Zr2AgIn (I4/mmm), neutral Ag-site vacancy, relative to the pure elements, supercell of 32 atoms; PET-OMat-S (machine-learned potential); formation energy E_f: 1.58 eV
LiAlSe2 (I-42d); HSEsol; calculated direct gap Eg,dir: 3.866 eV; vs experimental value: LiAlSe2 (Pna21): band gap = 3.6 eV (powder, optical band gap)
NiAg2Al3 (P-6m2); r2SCAN; unit cell dimension a: 2.876 angstrom; lattice parameter c: 12.55 angstrom
HfAu4Ga (Cmmm); HSE06; calculated energy band gap: 0.00 eV
CrIr3 (P63/mmc), (0001) facet, slab thickness = 6.4 Å; vdW-DF-C09 (remark: doubtful); DOS within ~0.2 eV of EF: 1.327 states/eV per atom; spin polarisation near the Fermi level: 4.94 %; maximum local spin moment: 1.724 Bohr magnetons
La3Cu8Zn (P3m1); r2SCAN+SOC; DOS within ~0.4 eV of EF: 0.553 states/eV per atom
Eu2Sn2O7 (Fd-3m), S replacing O (next to 4 Eu), 1 in every 28 substituted; HSE06; net magnetic moment of the simulation cell (spin only): 48 Bohr magnetons; maximum local spin moment: 5.963 Bohr magnetons
Pt2Au, (0001) film, about 14 Å thick ({111} on the underlying cubic axes); PBEsol; unit cell dimension a: 2.785 angstrom; mean nearest-neighbour distance: 2.783 angstrom; thickness between the outermost atoms: 11.66 angstrom
YRhF6 (R-3), neutral F-site vacancy, supercell size: 32 atoms; r2SCAN; mean radial shift ⟨Δr⟩ of the defect's first neighbours (negative if inward): 0.075 angstrom; largest displacement magnitude among host-lattice atoms: 0.388 angstrom
HfZrSn (Pnma), (001) facet, slab thickness = 13.6 Å; HSE06; calculated energy band gap: 0.00 eV
Rh (R-3m), (0001) surface, 19.6 Å film; rMS-RPBEl; DOS within ~0.2 eV of EF: 1.553 states/eV per atom
6H-SiC (P63mc), Mg substituting for Si (site 3 of 3), 1 in 24; LDA (remark: doubtful: it includes the strain energy of another functional's geometry); energy of substitution: 4.31 eV